According to r²SCAN+rVV10, Ta2OsPtSn2 (I-42d) has a formation energy per atom of -0.43 eV per atom. At the r2SCAN meta-GGA level, Tl3Co4F13 (I4/mmm) shows a formation energy per atom of -2.09 eV per atom. At the r²SCAN+U level, Mg7Ni5O9(OH)3F3 (P3m1) shows a formation energy per atom of -2.27 eV per atom. At the r2SCAN meta-GGA level, Ti3ZnAl6 (Cmmm) (spin polarisation off) shows a formation energy per atom of -0.45 eV per atom. At the GGA-PBE level, TlFe(SeO3)2 (R3) shows a formation energy per atom of -0.89 eV per atom. At the r²SCAN+D3 level, La2AuI2 (R-3m) shows a formation energy per atom of -1.30 eV per atom. According to r2SCAN meta-GGA, NdPaRu3Si3 (P4/nmm) (spin polarisation off) has a formation energy per atom of -0.87 eV per atom. According to r²SCAN+rVV10, InAlN2 (I-42d) has a formation energy per atom of -0.88 eV per atom. According to HSE06 hybrid DFT, MgHfP2 (R-3m) has a formation energy per atom of -1.03 eV per atom. According to r2SCAN meta-GGA, CsLuHfO4 (P2/c) has a formation energy per atom of -3.32 eV per atom. According to r²SCAN+rVV10, HgCdTe2 (R3m) has a formation energy per atom of -0.34 eV per atom. According to r²SCAN+rVV10, CuRhTe (P4/nmm) has a formation energy per atom of -0.02 eV per atom. At the r²SCAN+D4 level, I6BrCl (P-1) shows a formation energy per atom of -0.05 eV per atom. According to r2SCAN meta-GGA, CuMn7O12 (P1) has a formation energy per atom of -1.92 eV per atom. At the r2SCAN meta-GGA level, TiMnSn4 (P6222) shows a formation energy per atom of -0.11 eV per atom. According to r2SCAN meta-GGA, FeP4 (C2221) has a formation energy per atom of -0.33 eV per atom. At the GGA-PBE level, FePd3 (P63/mmc) shows a formation energy per atom of -0.10 eV per atom. As measured, FePd3 (Pm-3m) has a formation enthalpy of -63.99 kJ/mol (high-temperature direct synthesis calorimetry). At the GGA-PBE level, K5LiO2I2 (Pbam) shows a formation energy per atom of -1.33 eV per atom. According to r²SCAN+rVV10, Mg2V3O6 (C2/m) has a formation energy per atom of -2.72 eV per atom. According to GGA-PBE, YNb2Mo2N5 (R-3m) has a formation energy per atom of -0.83 eV per atom. At the GGA-PBE level, MgH2P2O5 (I4_1) shows a formation energy per atom of -1.82 eV per atom. At the GGA-PBE level, NaBaF3 (Pm-3m) shows a formation energy per atom of -3.27 eV per atom. At the r2SCAN meta-GGA level, delta-Ta2O5 shows a formation energy per atom of -2.81 eV per atom. In the lab, Ta2O5 (phase not stated) shows a formation enthalpy of -2100 kJ/mol, or -3.1 eV/atom (298 K). According to r²SCAN+U, CoPdF4 (I4_1md) has a formation energy per atom of -1.88 eV per atom.